Simulation summary

AlNb3 in Fm-3m by DFT (PBEsol) (remark: without LO-TO splitting) => top optical phonon 307 cm-1
hexagonal Se1 Zn1 in P6_3mc, hexagonal, fixed ZnS cell by PET-OMat-S (machine-learned potential) (remark: without LO-TO splitting) => top optical phonon 267 cm-1; vs lab value: unstrained Se1 Zn1 (zinc blende, F-43m): highest zone-centre phonon = 205 cm⁻¹ (powder, 300 K, Raman scattering)
L12 TiAl3 by WC (remark: without LO-TO splitting) => top optical phonon 355 cm-1
monoclinic ordered Ge0.25Si0.75 in C2, monoclinic, (001)-plane biaxial strain: -1.5% by DFT (PBEsol) (remark: without LO-TO splitting) => top optical phonon 527 cm-1; vs lab value: Ge0.25Si0.75 (diamond-type random alloy, Fd-3m): highest zone-centre phonon = 502 cm⁻¹ (film, 300 K, Raman scattering)